[revPBE+D3] orthorhombic beryllium silicon nitride: volume = 8.2 Å³/atom [experimental value: volume 8.36 Å³/atom (diffraction)]
[DFT (PBE)] Heusler SnTiRu2 (space group Fm-3m, cubic): volume = 15.6 Å³/atom
[PET-MAD (a learned potential that was trained on r2SCAN), at its own relaxed structure and not DFT's] RhGe (space group Pnma): volume = 15.3 Å³/atom [experimental value: volume 15.01 Å³/atom (diffraction)]
[MS2] hexagonal Ga3Sc5 (space group P6_3/mcm, hexagonal): volume = 20.8 Å³/atom
[LAK] tetragonal dimercury difluoride (space group I4/mmm, tetragonal): volume = 19.3 Å³/atom [experimental value: volume 18.25 Å³/atom (diffraction)]
[rev-vdW-DF2] monoclinic AuTeI (space group P2_1/c, monoclinic): volume = 32.8 Å³/atom [experimental value: volume 32.36 Å³/atom (diffraction)]
[r2SCAN+rVV10] AgAuTe4 (space group P2/c): volume = 28.4 Å³/atom [experimental value: volume 27.76 Å³/atom (diffraction)]
[BLYP] farringtonite (magnesium orthophosphate): volume = 12.9 Å³/atom [experimental value: volume 10.99 Å³/atom (diffraction)]
[vdW-DF2] tetragonal uranium diarsenide (space group P4/nmm, tetragonal): volume = 24.7 Å³/atom [experimental value: volume 21.15 Å³/atom (diffraction)]
[r2SCAN meta-GGA] alpha-stannous selenide: volume = 28.3 Å³/atom [experimental value: SnSe (Fm-3m): volume 27.27 Å³/atom (diffraction)]
[revPBE+D3] orthorhombic LuLa3Se6 (space group Pnnm, orthorhombic): volume = 26.1 Å³/atom [experimental value: volume 26.68 Å³/atom (193 K, diffraction)]
[r2SCAN meta-GGA] monoclinic disodium hexatitanate (space group C2/m, monoclinic): volume = 12.2 Å³/atom [experimental value: volume 12.20 Å³/atom (diffraction)]